DFT results

Ag₃Pd (Pm-3m, no. 221); rev-vdW-DF2; atomic volume 16.5 Å3/atom
Al₂YZn₂ (I4/mmm, no. 139); DFT-PBEsol; atomic volume 17.8 Å3/atom
Au₂SbTe (P-6m2, no. 187); WC; atomic volume 23.8 Å3/atom
Al4N2PSb (Pm), +0.5% uniaxial strain along [001]; DFT-PBEsol; atomic volume 16.1 Å3/atom
wurtzite BeO (P6₃mc, no. 186); PET-OMat-S+D3(BJ) (machine-learned potential); atomic volume 6.9 Å3/atom; vs experimental value: volume 6.90 Å³/atom (diffraction)
AgBiCl₆K (C2, no. 5); DFT-PBEsol; atomic volume 30.9 Å3/atom
V3IrRh2 (C2/m); DFT-PBEsol; atomic volume 13.3 Å3/atom
Co₂MnSn₃ (Cmmm, no. 65); PET-OMat-S (machine-learned potential); atomic volume 18.1 Å3/atom